Simulation summary

HgF2 (Fm-3m) by r²SCAN -> calculated minimum direct energy gap 1.45 eV
monoclinic KNaTlPO<sub>4</sub> (P2<sub>1</sub>/m) by HSE06 -> calculated minimum direct energy gap 5.25 eV
rhombohedral BaSrNH (R3m) by r²SCAN -> calculated minimum direct energy gap 2.00 eV
orthorhombic BaSrTiGeO<sub>6</sub> (Pmmm) by HSE06 -> calculated minimum direct energy gap 4.07 eV
BaSi2B2O8 (Pnma) by HSE06 -> calculated minimum direct energy gap 7.54 eV
tetragonal Ba<sub>2</sub>TiSi<sub>2</sub>O<sub>8</sub> (P4bm) by HSE06 -> calculated minimum direct energy gap 5.93 eV
monoclinic Sn<sub>3</sub>Se<sub>2</sub>S (P2<sub>1</sub>/m) by HSE06 -> calculated minimum direct energy gap 0.96 eV
Sr3Ge2O4Te3 (R3m) by HSE06 -> calculated minimum direct energy gap 2.31 eV, calculated electronic band gap E<sub>g</sub> with SOC included 2.25 eV
tetragonal BaCl<sub>2</sub> (P4/nmm) by HSE06 -> calculated minimum direct energy gap 5.81 eV
orthorhombic ordered Na<sub>0.5</sub>Li<sub>0.5</sub>AgTe (Pmc2<sub>1</sub>) by r2SCAN+rVV10 -> calculated minimum direct energy gap 0.83 eV
tetragonal SrZnO<sub>2</sub> (I-42d) by HSE06 -> calculated minimum direct energy gap 3.59 eV, ρ 5.30 g/cm3, formation energy with respect to competing phases 88 meV/atom; vs measured: SrZnO2 (Pnma): band gap = 3.95 eV (nanostructure, optical absorption edge)
monoclinic ZrNI (C2/c) by r2SCAN+D4 -> calculated minimum direct energy gap 1.98 eV